Computed values

## CrB-type TaB, +1.6% isotropic strain within the (001) plane
r²SCAN results
cell volume per atom: 11.5 Å3/atom
observed: unstrained TaB (Cmcm): volume = 11.21 Å³/atom (diffraction)

## BiSbSeTe$_{2}$ [P2/m], uniaxial [010] strain of +0.75%
PET-OMAD-S+D3(BJ) (machine-learned potential) results
E$_{strained}$ − E$_{unstrained}$: 0.185 meV per atom
longitudinal stress in uniaxial tension (+) or compression (−): 0.272 GPa

## RuAl [R-3m]
AM05 results
mean density of states in a window of roughly ±0.4 eV centred on E$_{F}$: 0.777 states/eV per atom

## K$_{3}$RbGe$_{2}$As$_{4}$ [Cm], uniaxial [100] strain of +1%
PBEsol results
E$_{strained}$ − E$_{unstrained}$: 0.287 meV per atom
longitudinal stress in uniaxial tension (+) or compression (−): 0.295 GPa